Within HSE, a Li substitutional on Ga (site 1 of 3) in Ag1 Ba2 Ga4 Ge3 (C222) (1 in 12) is found to have an electronic density of states near the Fermi level (within about 0.4 eV) of 0.260 states/eV per atom.
Within r²SCAN, the (100) ordered AgIn0.5Ga0.5Te2 surface (I-42m) (12.5 Å film) is found to have a surface formation energy of 0.49 J m-2.
Au substituting for Ni (site 2 of 2) in Ni3V2O8 (Cmce) (1 in 6) was studied in r²SCAN, where its theoretical widest gap in the density of states around EF equals 0.518 eV and its theoretical energy gap between occupied and unoccupied states equals 0.518 eV. When undoped Ni3V2O8 (Kagome staircase, commensurate antiferromagnetic state, Cmce) is measured, the band gap is 2.35 eV (single crystal, 1.6 K, optical absorption).
Within EAM (force field), Mo1 Ta3 (Pmma) is found to have a V/N of 17.3 Å^3/atom.
K substituting for Rb in Rb2LiCrBr6 (P-3m1) (1 in 6) was studied in r2SCAN+rVV10, where its total spin magnetic moment of the cell equals 9 μB and its largest atomic spin magnetic moment equals 2.943 μB.
Within r2SCAN+D3(BJ), neutral Li in an interstitial position in As1 Ga1 In2 P2 (I-4m2) (30-atom cell, from the pure elements) is found to have an E_form of 0.20 eV.
A K substitutional on Sr in brownmillerite-type Sr2In2O5 (25% K) was studied in B1WC (remark: doubtful), where its total spin magnetic moment of the cell equals 0.500 μB and its largest atomic spin magnetic moment equals 0.141 μB.
the (110) Bi1 Cu1 F2 S1 surface (Cmcm) (3.7 Å film) was studied in PET-OMAD-S (machine-learned potential), where its surface formation energy equals 0.20 J m-2.
In1 Pd5 Se1 (P4/mmm) was studied in r²SCAN, where its electronic density of states near the Fermi level (within about 0.4 eV) equals 0.413 states/eV per atom.
A neutral vacant Cl site (site 2 of 2) in Br1 Cl2 Cs4 H1 (P2/m) (32-atom cell, from the pure elements) was studied in GGA-PBEsol, where its E_form equals 4.30 eV.
Within HSE, a Hg substitutional on Au in Au1 Bi6 Pd3 Sb2 (R-3) (1 in 4) is found to have a substitution energy E_sub of 0.65 eV.
Within GGA-PBEsol, Cu5 Mg1 (C2/m) is found to have a Debye temperature ΘD from the average sound velocity of 345.7 K.